DFT results

Compound & Space group & experimental value & Functional & Mean atomic volume [Å3/atom] \\
\hline
rhombohedral In2S3 & R-3c & volume = 21.83 Å³/atom (diffraction) & DFT (PBE) & 22.9 \\
VPd3 & Pm-3m & VPd3 (I4/mmm): volume = 14.34 Å³/atom (diffraction) & r2SCAN meta-GGA & 14.6 \\
NaCl-type SnS & - & volume = 24.39 Å³/atom (diffraction) & r2SCAN+rVV10 & 24.1 \\
hexagonal Ba2CrRuO6 & P-6m2 & - & r2SCAN+U & 13.5 \\
tetragonal MgZrAu2Sn2 & I-42d & - & DFT (PBE) & 23.0 \\
monoclinic InAlTe3 & Cm & - & r2SCAN meta-GGA & 39.7 \\
cubic SrCd2 & Fd-3m & SrCd2 (Imma): volume = 28.46 Å³/atom (diffraction) & r2SCAN meta-GGA & 27.7 \\
rhombohedral Cr2V3Se6 & R3 & - & r2SCAN meta-GGA & 19.3 \\
orthorhombic YbNiSn & Pnma & volume = 19.56 Å³/atom (diffraction) & r2SCAN meta-GGA & 20.0 \\
Li2GeIrO6 & R3 & - & r2SCAN meta-GGA & 10.2 \\
tetragonal RbMnAs & P4/nmm & volume = 26.02 Å³/atom (diffraction) & r2SCAN meta-GGA & 26.8 \\
CsRbO & R3m & - & HSE06 hybrid DFT & 34.4 \\
orthorhombic CsMn2F5 & Pmmm & - & r2SCAN meta-GGA & 15.1 \\
monoclinic NaScF4 & C2/c & NaScF4 (P31): volume = 12.50 Å³/atom (293 K, diffraction) & r2SCAN meta-GGA & 12.9 \\
cubic Rb2ZnPdF6 & Fm-3m & - & r2SCAN meta-GGA & 14.9 \\
Ba2CuPdO4 & P21/m & - & r2SCAN+rVV10 & 16.6 \\
orthorhombic ZrI3 & Pnnm & ZrI3 (P63/mcm): volume = 37.78 Å³/atom (diffraction) & r2SCAN+D4 & 36.0 \\
orthorhombic BaBiF6 & Cmme & - & DFT (PBEsol) & 16.1 \\
Ti5MoSb2 & P42/mcm & - & r2SCAN meta-GGA & 17.4 \\
orthorhombic HoIr2B2 & Fddd & - & DFT (PBE) & 14.6 \\
orthorhombic TlVO3 & Pbcm & - & DFT (PBE) & 18.0 \\
tetragonal SrPbF6 & P4_2/mcm & SrPbF6 (P42/mmc): volume = 15.20 Å³/atom (diffraction) & r2SCAN meta-GGA & 15.5 \\
monoclinic Ta6Cu5Al5Si2 & C2/m & - & DFT (PBE) & 14.4 \\
CoICl & Cc & - & r2SCAN+U+rVV10 & 30.6 \\